Calculated properties

1. Ni$_{3}$TeO$_{6}$ (space group R3, no. 146), based on the r²SCAN + U crystal structure: r2SCANh calculated least direct gap 3.04 eV; vs expt.: band gap 2.6 eV (single crystal, optical transmittance)
2. cubic VO: MS2 calculated least direct gap 1.71 eV
3. vacancy-ordered double perovskite Cs2TeBr6 (space group Fm-3m), on the r2SCAN+rVV10 structure: LAK calculated least direct gap 2.43 eV
4. Ag7PbP3S12 (space group P21/c), on the r2SCAN structure: PBE0 (remark: it relaxed far from the starting structure) calculated least direct gap 3.34 eV
5. V$_{2}$NaO$_{4}$ (space group C2/c, no. 15): PBE+U calculated least direct gap 0.80 eV
6. marcasite-type RuSb$_{2}$, r²SCAN-relaxed geometry: HISS calculated least direct gap 1.12 eV; vs expt.: smallest direct gap 0.79 eV (orthorhombic marcasite-type, single crystal, along c, infrared reflectivity)
7. monoclinic GaTe: vdW-DF2 calculated least direct gap 0.29 eV; vs expt.: band gap 1.8 eV (monoclinic, direct)
8. jalpaite (CuAg$_{3}$S$_{2}$), r²SCAN-relaxed geometry: r2SCAN0 calculated least direct gap 1.89 eV; vs expt.: optical gap 1.05 eV (jalpaite, I41/amd, optical reflectance)
9. Er2CdS4 (space group Fd-3m): vdW-DF2 (remark: 4f levels left out) calculated least direct gap 1.17 eV; vs expt.: band gap 1.8 eV (spinel)
10. α-Na$_{3}$PS$_{4}$: HSEsol calculated least direct gap 3.31 eV; vs expt.: band gap 4.05 eV (powder, UV-vis diffuse reflectance)
11. zincblende BAs: r2SCANh calculated least direct gap 3.99 eV; vs expt.: smallest direct gap 4.12 eV (zinc blende, 300 K, spectroscopic ellipsometry)
12. defect chalcopyrite Ga$_{2}$ZnSe$_{4}$, r²SCAN-relaxed geometry: G₀W₀@r2SCAN calculated least direct gap 2.93 eV; vs expt.: band gap 2.2 eV (defect chalcopyrite, 298 K, approximate)
13. defect chalcopyrite HgGa2Se4 (space group I-4), on the r2SCAN+rVV10 structure: GLLB-SC calculated least direct gap 1.88 eV; vs expt.: smallest direct gap 1.95 eV (thiogallate, 300 K, optical)
14. MoCdTeO$_{6}$ (space group P$\bar{4}$2$_{1}$m, no. 113), based on the r²SCAN-rVV10 crystal structure: HISS calculated least direct gap 4.93 eV; vs expt.: band gap 3.59 eV (tetragonal)
15. trigonal Te (space group P3$_{1}$21, no. 152): HSE06 calculated least direct gap 1.10 eV; vs expt.: band gap 0.33 eV (0 K)
16. green phase BaEr<sub>2</sub>CuO<sub>5</sub>: HSE06+D3 (remark: 4f levels left out) calculated least direct gap 3.80 eV